According to PET-MAD-S 1.6 (machine-learned potential), Te₃SeO₈ [C2, monoclinic] (remark: without LO-TO splitting) has a top optical phonon of 814 cm⁻¹.
According to HSEsol, B2 cobalt monoaluminide [Pm-3m, cubic] (+1.5% [001]/[110] shear strain) (remark: without LO-TO splitting) has a top optical phonon of 362 cm⁻¹.
According to LDA+U, AuCrO2 [P63/mmc] (remark: not the ground state; without LO-TO splitting) has a top optical phonon of 699 cm⁻¹.
According to MACE-MPA-0+D3(BJ) (machine-learned potential), ThNI (thorium nitride iodide) [P4/nmm, tetragonal] (remark: without LO-TO splitting) has a top optical phonon of 510 cm⁻¹.
According to PET-OMat-S (machine-learned potential), Lu₂AlSi₂ [Immm, orthorhombic] (remark: without LO-TO splitting) has a top optical phonon of 395 cm⁻¹.
At the rigid-ion Morse (force field) level, ZrTiGe₂O₈ [Immm, orthorhombic] (at 2.5 gigapascals) (remark: without LO-TO splitting) shows a top optical phonon of 1021 cm⁻¹.
At the PBEsol level, Ga₃AlN₂P₂ [Cm, monoclinic] (+1.5% [010] uniaxial strain, lateral dimensions fixed) (remark: without LO-TO splitting) shows a top optical phonon of 555 cm⁻¹.
According to PBEsol, Y₃TaSe₇ [Cmcm, orthorhombic] (remark: without LO-TO splitting) has a top optical phonon of 281 cm⁻¹.
According to MACE-MPA-0 (machine-learned potential), Sc₂O [P4/nmm, tetragonal] (remark: without LO-TO splitting) has a top optical phonon of 361 cm⁻¹.
Experiment gives unstrained HgCdC4N4S4 (I-4) a highest zone-centre phonon of 2120 cm⁻¹ (FTIR absorption). According to r²SCAN, HgCdC₄N₄S₄ [I-4, tetragonal] (+1.5% [100] uniaxial strain) (remark: without LO-TO splitting) has a top optical phonon of 2201 cm⁻¹.
According to WC, SrAgZnGa [R3m] (remark: without LO-TO splitting) has a top optical phonon of 200 cm⁻¹.
According to SevenNet-0 (machine-learned potential), Mg4Hg2Se2TeS3 [C2] (remark: without LO-TO splitting) has a top optical phonon of 299 cm⁻¹.